First-principles data

rev-vdW-DF2 predicts that CdTlO2Cl (#166) has a ρ_calc of 6.87 g/cc and an energy above the lowest-energy combination of other phases of 63 meV per atom.

r2SCAN gives yttrium iridium platinum silicide (YIrPtSi2) (#129) a total magnetic moment per atom of 0.00 Bohr magnetons per atom.

r2SCAN predicts that B2 RuSc (#221) has a formation enthalpy of -0.56 eV atom⁻¹. Measurements on RuSc (Pm-3m) find a formation enthalpy of -89 kJ/mol (give or take 0.023, by direct synthesis calorimetry).

r2SCAN predicts that ScNbO4 (I41/a) has a total magnetic moment per atom of 0.00 Bohr magnetons per atom.

r2SCAN+rVV10 predicts that BeNi2O5 (P3m1) has a formation enthalpy of -1.41 eV atom⁻¹.

r2SCAN+rVV10 predicts that cesium zirconium chloride (CsZr2Cl9) (#160) has a total magnetic moment per atom of 0.00 Bohr magnetons per atom.

r2SCAN gives Nb3B2C (#65) a ρ_calc of 7.47 g/cc, a cohesive energy per atom of 7.26 eV atom⁻¹ and a DOS at the Fermi level of 0.492 per eV per atom.

r2SCAN with spin-orbit coupling gives Rb2NiBr6 (Fm-3m) a r²SCAN band gap including spin–orbit coupling of 0.11 eV.